Calculations on Si: silicon with 2 Pt and 2 H added, structure 9f0208 with our DFT code (PBEsol) yield a total energy change from the initial state of -0.11 eV.

Calculations on monoclinic Al₃Be₂Co [C2/m] with DFT (r2SCAN) yield a mass per unit volume of 3.76 g/cm³, a ΔE vs. competing phases of 113 meV atom⁻¹, an energy of cohesion of 4.03 eV/atom and a DOS at E_F of 0.32 per eV per atom.

Experiment gives MnLiO4 (Cmcm) a volume of 12.27 Å³/atom (diffraction). With r2SCAN+rVV10, we obtain for orthorhombic MnLiO₄ [Cmcm] a mean atomic volume of 11.5 Å^3/atom.

With r2SCAN+rVV10, we obtain for tetragonal Cu₉Tl₂Se₆ [P4/mmm] a mean atomic volume of 18.2 Å^3/atom.

Calculations on beryllium-doped GaAs with a dopant concentration of 10^19.5 cm⁻³, grown at 700 °C and anion share 0.9 with VASP (PBEsol with hybrid band edges) yield a log₁₀(p/cm⁻³) of 19.48, a solid solubility as log10(atoms/cm³) of 19.72 and a thermodynamic supersaturation of -0.0897 eV.

Calculations on spinel Sc₂MgS₄ with DFT (r2SCAN) yield a formation energy of -2.06 eV/atom.

With DFT (r2SCAN), we obtain for cubic Sr₄P₆N₁₂Se [I4̄3m] a mean atomic volume of 15.2 Å^3/atom.

With NEVPT2, we obtain for trigonal Sc₂TeO₆ [P321] a vertical excitation energy to the ⁴T2 state of Cr(III) of 1.93 eV and a Cr³⁺ ⁴T1(F) band energy of 2.93 eV.

With our DFT code (PBE) with saddles, we obtain for Ag with 0.18% P, 80 nm grains and Σ5(310) boundaries an activation energy for Ag diffusion at the annealed coverage of 0.418 eV, a solute concentration within the grains of 0.021 at% and a segregation energy E_seg of -0.698 eV.

Calculations on cubic Ni₉S₈ [Fm3̄m] with r2SCAN+rVV10 yield a formation energy of -0.45 eV/atom.

Calculations on tetragonal TlPd₂Tm₅ [P4/mmm] with DFT (r2SCAN) yield a mass per unit volume of 10.80 g/cm³, a ΔE vs. competing phases of 75 meV atom⁻¹ and a DOS at E_F of 0.54 per eV per atom.

Calculations on orthorhombic Cr₂Te₂BrCl [Pmm2] with r2SCAN+rVV10 (remark: the magnetic order is undecided) yield a max. atomic moment of 3.04 μB, a μ_0M_s of 0.47 T, an unsigned degree of spin polarisation at E_F of 67 % and an E(lowest non-FM order) − E(FM) of 1 meV per magnetic atom.

With DFT (r2SCAN), we obtain for tetragonal CuBaTeF [P4/nmm] a weighted surface energy of the Wulff shape of 0.39 J/m2, a percentage of total facet area from the dominant form in the equilibrium morphology of 59 %, a Wulff shape flatness of 1.09, an elongation of the Wulff shape of 1, a sphericity of the Wulff shape of 0.92 and a formation energy of a 5-nanometer particle of -2.067 eV/atom.

With the study of doping limits (r2SCAN, against HSE06's band edges), we obtain for tetragonal Be₂SrN₂ [I4/mcm] a Fermi-level limit for hole doping, measured upward from the top of the valence band of 0.39 eV and an n-type dopability limit below the conduction-band minimum (CBM) of -0.96 eV.

Calculations on tetragonal ordered Cd₀.₅Zn₀.₅O [I4̄2d] with r2SCAN+rVV10 yield a mean atomic volume of 13.7 Å^3/atom.

With DFT (r2SCAN), we obtain for rhombohedral Lu₂NaKO₄ [R3̄m] a hydrogenic donor binding energy of 45.89 meV, a hydrogenic donor radius of 11.7 Å and a static permittivity ε_s in the screened Coulomb potential of a point charge of 13.3.

With r2SCAN+rVV10 with independent particles and HSE06's gap, at long wavelengths, we obtain for GaAsO4 [P-421m] (gap: HSE06, wavelength: 589, thickness: 500) a zero-frequency IPA refractive index n(0) of 1.98 and an independent-particle birefringence Δn in the long-wavelength limit of 0.063.

With a hybrid's calculation of manganese's light (HSE06 ΔSCF on r2SCAN+U's structure, scaled to measurement), we obtain for rhombohedral CaHfB₂O₆ [R3̄] an emission energy E_em of Mn²⁺ of 2.34 eV.

With VASP (PBE) with frozen cores, we obtain for W-4Os (ε_glide = −1%) (remark: counted from the easy core) a hard-core energy of 139 meV per b.

Calculations on LiCaH3 [Pm-3m] with DFT (r2SCAN) yield a mean atomic volume of 9.4 Å^3/atom.

Calculations on B-doped (10^19.55 cm⁻³) SiGe with x_Ge = 5% and a growth temperature of 575 °C with our DFT code (r2SCAN) yield a log₁₀(p/cm⁻³) of 19.55 and a thermodynamic supersaturation of 0.288 eV.

Calculations on La3Ni4Si4 [I4/mmm] with r2SCAN+rVV10 yield a magnetic moment per atom of 0.00 μB/atom.

With DFT (r2SCAN), we obtain for cubic RbIO₃ [I4̄3m] a magnetic moment per atom of 0.00 μB/atom.

Calculations on cubic TlRb₃Cl₄ [Im3̄m] with DD-r2SCANH with spin-orbit coupling yield a calculated energy band gap of 5.22 eV.